{"compound": "PbClF", "space_group": "Pnma, No. 62", "measured": "PbClF (P4/nmm): refractive index = 2.145 (at 589 nm, in the basal plane), refractive index = 2.006 (at 589 nm, along c)", "method": "r2SCAN shifted to the HSE06 gap+SOC", "refractive index for 589 nm light polarised parallel to the a-axis": 2.16, "refractive index for 589 nm light polarised parallel to the b-axis": 2.17, "index of refraction for c-polarized light (589 nm)": 2.13}
{"compound": "C6H4Cl2MnN2", "space_group": "P21/c, No. 14", "method": "r2SCAN+rVV10 shifted to the HSE06 gap", "refractive index at 589 nm for light polarized almost perpendicular to the bc plane": 1.57, "principal index of refraction at λ = 589 nm with vibration direction 8° from c": 1.74, "refractive index for 589 nm light polarised parallel to the b-axis": 1.92}
{"compound": "CdNiGa4O8", "space_group": "R3m, No. 160", "method": "r2SCAN+U shifted to the HSE06 gap", "ordinary refractive index at 589 nm": 1.99, "index of refraction for c-polarized light (589 nm)": 2.00}
{"compound": "Ta3TeBr4Cl3", "space_group": "P3m1, No. 156", "method": "r2SCAN+rVV10 shifted to the HSE06 gap", "ordinary refractive index at 589 nm": 2.29, "index of refraction for c-polarized light (589 nm)": 2.56}
{"compound": "BaCd3Br8", "space_group": "R-3m, No. 166", "method": "r2SCAN+rVV10 shifted to the HSE06 gap", "ordinary refractive index at 589 nm": 1.99, "index of refraction for c-polarized light (589 nm)": 1.96}
{"compound": "Au2SiTe3", "space_group": "Cc, No. 9", "method": "r2SCAN+rVV10 shifted to the HSE06 gap", "refractive index for 589 nm light polarised at an angle of 3° to the a-axis": 4.40, "refractive index for 589 nm light polarised parallel to the b-axis": 4.75, "refractive index (589 nm, nearly ⊥ ab plane)": 5.15}
{"compound": "ordered Rb0.5Na0.5TlBr4", "space_group": "I-4, No. 82", "method": "r2SCAN+rVV10 shifted to the HSE06 gap", "ordinary refractive index at 589 nm": 2.13, "index of refraction for c-polarized light (589 nm)": 2.05}
{"compound": "Ba2MnTiO6", "space_group": "R-3m, No. 166", "method": "r2SCAN+U shifted to the HSE06 gap", "ordinary refractive index at 589 nm": 2.36, "index of refraction for c-polarized light (589 nm)": 2.46}
{"compound": "Pu(PO4)F", "space_group": "Pnma, No. 62", "method": "r2SCAN shifted to the HSE06 gap", "refractive index for 589 nm light polarised parallel to the a-axis": 1.87, "refractive index for 589 nm light polarised parallel to the b-axis": 1.88, "index of refraction for c-polarized light (589 nm)": 1.99}
{"compound": "K2NpSnS4", "space_group": "P2/m, No. 10", "method": "r2SCAN+rVV10 shifted to the HSE06 gap", "principal index of refraction at λ = 589 nm with vibration direction 29° from c": 2.39, "refractive index for 589 nm light polarised parallel to the b-axis": 2.62, "refractive index for 589 nm light polarised at an angle of 11° to the a-axis": 2.80}
{"compound": "Ag3ZrF7", "space_group": "Cm, No. 8", "method": "r2SCAN shifted to the HSE06 gap", "RI (589 nm, ⊥ bc plane)": 1.68, "refractive index for 589 nm light polarised parallel to the b-axis": 1.72, "index of refraction for c-polarized light (589 nm)": 1.74}
{"compound": "Nd2SnS5", "space_group": "Pbam", "method": "r2SCAN shifted to the HSE06 gap", "refractive index for 589 nm light polarised parallel to the a-axis": 3.29, "refractive index for 589 nm light polarised parallel to the b-axis": 3.21, "index of refraction for c-polarized light (589 nm)": 3.08}